Ca2SrTe3 (Immm, No. 71) was studied in PBEsol, where its volume per atom equals 32.8 Å3/atom.
Fe2PtPd (P4/mmm) (+1.6% biaxial strain in the (001) plane) was studied in HISS (remark: doubtful: it relaxed to a cell whose proportions differ from the given one's by over 8%), where its volume per atom equals 15.0 Å3/atom.
aluminium thiophosphate (I-4, No. 82) (biaxially strained by -3% in the (001) plane) was studied in r²SCAN, where its volume per atom equals 22.1 Å3/atom. When unstrained AlPS4 (P222) is measured, the volume is 23.99 Å³/atom (diffraction).
Within vdW-DF-cx, K2LaYTe4 (P2/m) is found to have a volume per atom of 36.5 Å3/atom.
Within LDA, CuPt-ordered Ga2PAs (R3m) is found to have a volume per atom of 21.2 Å3/atom.
AlHfS (P4/nmm, No. 129) was studied in r²SCAN, where its volume per atom equals 17.8 Å3/atom.
Ba2GaSbO6 (Fm-3m) was studied in r²SCAN, where its volume per atom equals 13.1 Å3/atom.
Within r²SCAN, Se3SnTe2Zn4 (Cm, No. 8) is found to have a volume per atom of 27.0 Å3/atom.
Within r²SCAN, zinc blende beryllium monoxide (under 4 GPa) is found to have a volume per atom of 6.7 Å3/atom. Experimentally, BeO (P63mc) at ambient pressure has a volume of 6.90 Å³/atom (diffraction).
Within GFN1-xTB (tight binding), 6H-carborundum (biaxially strained by +2.4% in the (0001) plane) is found to have a volume per atom of 11.7 Å3/atom. Experiment gives unstrained SiC (6-layer polytype, P63mc) a volume of 10.36 Å³/atom (diffraction).
MgZn3Te4 (Pmm2) was studied in PBEsol, where its volume per atom equals 29.2 Å3/atom.
lithium aluminium oxide (P3m1, No. 156) was studied in PET-OMAD-S (machine-learned potential), where its volume per atom equals 8.7 Å3/atom. Experiment gives LiAlO2 (P41212) a volume of 10.52 Å³/atom (diffraction).
In2TaTi (P4/mmm, No. 123) was studied in HSE06, where its volume per atom equals 19.1 Å3/atom.
Within mBEEF, AlAsGaSb (P3m1, No. 156) (biaxially strained by -1.2% in the (0001) plane) is found to have a volume per atom of 25.3 Å3/atom.
Ag2MgSe4Sn (I-42m, No. 121) (biaxially strained by +1% in the (100) plane) was studied in AM05, where its volume per atom equals 27.2 Å3/atom.
Within r²SCAN, AuSc3Si2Y3 (P-62m, No. 189) is found to have a volume per atom of 23.2 Å3/atom.
Within r²SCAN+D3(BJ), Nb4S9TeZr (P3m1, No. 156) is found to have a volume per atom of 20.7 Å3/atom.
Cs2K2BeSb2 (R-3m) was studied in PBEsol, where its volume per atom equals 44.4 Å3/atom.
Within SevenNet-l3i5 (machine-learned potential), H4PtSr2 (I4/mmm, No. 139) (biaxially strained by +1% in the (001) plane) is found to have a volume per atom of 15.2 Å3/atom.
Within HSE06, AgInMn2Te4 (I-42m, No. 121) (biaxially strained by +1.5% in the (001) plane) is found to have a volume per atom of 33.6 Å3/atom.
Ca4Ir2PdPtZn2 (Cm, No. 8) was studied in PBEsol, where its volume per atom equals 20.1 Å3/atom.
Within HSE12, Al2Pd (Fm-3m, No. 225) is found to have a volume per atom of 17.1 Å3/atom.
Ag2HfTe4Zn (I-42m, No. 121) was studied in HSE06, where its volume per atom equals 32.5 Å3/atom.
Ge2MoSi2W (Cmmm, No. 65) was studied in r²SCAN, where its volume per atom equals 14.2 Å3/atom.
WRu2Zn (Fm-3m) was studied in PET-OMAD-S (machine-learned potential), where its volume per atom equals 13.8 Å3/atom.
Within r²SCAN, La4Po2S3Se (Cm, No. 8) is found to have a volume per atom of 32.0 Å3/atom.
AgLa2Y (I-4m2) was studied in r²SCAN, where its volume per atom equals 29.9 Å3/atom.
Within GAM, La4O4Pb3Sn (I4mm, No. 107) is found to have a volume per atom of 25.5 Å3/atom.
Within PET-OMAD-S (machine-learned potential), Pb2HgSnS4 (Pmm2) is found to have a volume per atom of 23.7 Å3/atom.
Within revTPSS, InSbSn (F-43m, No. 216) is found to have a volume per atom of 30.0 Å3/atom.
BaPdZn2Al (Imm2) (at 2 GPa) was studied in PBEsol, where its volume per atom equals 20.5 Å3/atom.
Within PET-OMat-S (machine-learned potential), Cs2S4ScY (P-3m1, No. 164) is found to have a volume per atom of 27.8 Å3/atom.